DFT results

IrPdGe (P4/nmm) was studied in DFT-PBE, where its unit-cell parameter a equals 3.899 angstrom and its c-axis lattice parameter equals 6.328 angstrom.
The (0001) surface of hcp Ag (P63/mmc) (7.2 Å film) was studied in SCC-DFTB (tight binding), where its E_surf equals 1.11 J m-2. In the lab, Ag (Fm-3m) shows a mean surface energy of 1.14 J/m² (crystal-vapour).
Within r²SCAN+rVV10, neutral hydrogen in an interstitial position in C (#69) (48-atom cell) is found to have a theoretical energy gap between occupied and unoccupied states of 0.000 eV.
Within DFT-r2SCAN, the (110) surface of diamond cubic Si (9.7 Å film, hydrogen-capped) is found to have a theoretical energy band gap of 1.30 eV. In experiments on bulk Si (Fd-3m), the band gap is 1.1 eV (bulk).
The (110) surface of rock-salt RbH (#225) (16.8 Å film) was studied in HSE06@PBE, where its theoretical energy band gap equals 3.12 eV. In the lab, bulk RbH (Fm-3m) shows an optical gap of 4.91 eV (at an unstated temperature, by optical transmission).
A neutral vacancy on the germanium sublattice (site 2 of 3) in GeC (#44) (30-atom cell, Ge-rich) was studied in DFT-r2SCAN, where its energy of formation equals 0.67 eV.
The (100) surface of ordered AlP0.8As0.2 (#82) (13.2 Å film) was studied in revPBE, where its valence band maximum below the vacuum level equals 4.98 eV.
Within DFT (LDA), Ti3NbN4 (#166) is found to have a theoretical energy band gap of 0.00 eV.